WMo4S5Se5 in Cm / r2SCAN+D3(BJ) / volume 19.2 Å³/atom
Nb5WC3 in P3m1, neutral native C interstitial (C_i), pure-element reservoirs, 36-atom supercell / r2SCAN+SOC (remark: doubtful: it includes the strain energy of another functional's geometry) / defect formation energy -1.01 eV
MgCdI4 in P2/m, two-dimensional (2D) nanosheet, number of layers: 1 / SevenNet-0+D3(BJ) (machine-learned potential) / cleavage energy 0.20 J/m2
BaGdO3 in R-3c, (10-10) facet, film thickness 3.6 Å / r2SCAN / net moment 1.20 μB/atom
Ca5Ag4Zn in P4/mmm, (101) facet, film thickness 3.6 Å / HSE06 / density of states within about 0.2 eV of the Fermi level 0.512 states/eV per atom
HfSb2 in Pnnm, (010) surface, 18.7 Å film / rev-vdW-DF2 / density of states within about 0.2 eV of the Fermi level 0.511 states/eV per atom
CaAg2GaS4 in I-42m, O replacing S (O_S), 1 in every 16 substituted / r2SCAN+D3(BJ) / density of states within about 0.4 eV of the Fermi level 0.226 states/eV per atom
HfZr3Si8 in Cm / r2SCAN / calculated band gap 0.00 eV
Sr2Ag2ZrS5 in C2/m, (010) facet, film thickness 7.7 Å / optB88-vdW / ionization energy 5.72 eV
barium orthothiophosphate in P-3m1 / PET-OMAD-S (machine-learned potential) / energy of formation -1.31 eV/atom
HfSbTe4 in C2/m, two-dimensional (2D) nanosheet, 2-layer / optB86b-vdW / density of states within about 0.2 eV of the Fermi level 0.402 states/eV per atom
Sn2HgBi2 in P-1, (001) facet, film thickness 17.2 Å / optB86b-vdW (remark: doubtful: it includes the strain energy of another functional's geometry) / surface energy 0.66 J/m2
Mn2PtNi5 in Pbam, neutral Mn vacancy defect (v_Mn), calculated in a cell of 32 atoms / PBEsol / mean outward shift of the defect site's first shell of neighbours -0.031 Å / largest shift of a host atom 0.097 Å
Li2CdGe in Fm-3m, neutral Cd on the Li site (Cd_Li), pure-element reservoirs, 32-atom supercell / r2SCAN (remark: doubtful) / defect formation energy 0.91 eV
Bi2YInO6 in Pc / r2SCAN-L / median energy of the optical transitions 6.287 eV
strontium selenite in P21/m / r2SCAN / energy of formation -2.09 eV/atom; vs experiment: SrSeO3 (phase not stated): formation enthalpy -250.4 kcal/mol (298 K)
MnRhPtAl in F-43m, (110) facet, film thickness 4.3 Å / WC (remark: doubtful: it includes the strain energy of another functional's geometry) / surface energy 1.83 J/m2
Hg4S3Se in P3m1, Te replacing Se (Te_Se) (site 2 of 2), 1 in every 6 substituted / HSE06 (remark: doubtful: it includes the strain energy of another functional's geometry) / substitution energy 0.29 eV
LaTaN2O in Pbcm, (010) facet, film thickness 11.2 Å / HISS / calculated smallest direct gap 3.184 eV; vs experiment: bulk LaTaN2O (alloy, Imma): band gap 2.0 eV (optical measurement)
Pb6CdTe7 in I4/mmm, neutral Cd-on-Pb antisite (site 1 of 3), 28-atom cell, from the pure elements / r2SCAN (remark: doubtful: it includes the strain energy of another functional's geometry) / defect formation energy 0.15 eV
V5O12 in P1, Ti replacing vanadium (Ti_V) (site 5 of 5), 20% Ti doping / LDA / net spin moment of the cell 0.000 μB / largest spin moment on one atom 0.000 μB
potassium niobate in R-3 / SevenNet-0 (machine-learned potential) / elastic constant C44 19.69 GPa / Poisson's ratio (Hill average) 0.312 / longitudinal speed of sound in a polycrystal 5.210 km/s / transverse speed of sound in a polycrystal 2.723 km/s / elastic Debye temperature 360.8 K
RaSnF6 in R-3, neutral F vacancy defect (v_F), calculated in a cell of 24 atoms / HSE06 / calculated widest gap near the Fermi level 3.844 eV / calculated gap between filled and empty levels 1.927 eV / net spin moment of the cell 1 μB
Ga2SeS in Cm / HSE06+D3 / volume 24.2 Å³/atom
CaV2O5 in Pmmn / r2SCAN (remark: not the ground state) / largest spin moment on one atom 0.780 μB
Sc3Pd12Al in P4/mmm, Au substituting for Pd (site 2 of 5), 1 in 24 / r2SCAN / lattice constant a 3.972 Å / lattice constant c 15.69 Å / mean distance from the doped site to its 12 nearest neighbours 2.760 Å / change in volume per atom 0.542 %
LiCN in Pnma, (110) surface, 10.1 Å film / HSE06 / surface energy 0.22 J/m2
W2IrRh3Al2 in I4mm / PBEsol / density of states within about 0.4 eV of the Fermi level 0.353 states/eV per atom / shear modulus (Hill average) 158.1 GPa / Young's modulus (Hill average) 397.1 GPa / highest zone-centre vibration of the computed cell 373.5 cm⁻¹ / energy of mixing from WRh2Al and WIr2Al in the P4/mmm structure -4.399 meV/atom / Poisson's ratio (Hill average) 0.256
L10 AuCu in P4/mmm, (101) surface, 19.9 Å film / r2SCAN / surface energy 1.07 J/m2
NiAu2 in C2/m / LDA (remark: doubtful: it includes the strain energy of another functional's geometry) / energy of formation 0.08 eV/atom
Ir2CuAl4 in R-3m, (0001) facet, film thickness 13.3 Å / HISS+SOC / work function 3.98 eV
Cr4SnS8 in F-43m, (001) surface, 15.0 Å film / PBEsol / density of states within about 0.2 eV of the Fermi level 0.301 states/eV per atom / spin polarisation near the Fermi level 60.65 % / largest spin moment on one atom 2.658 μB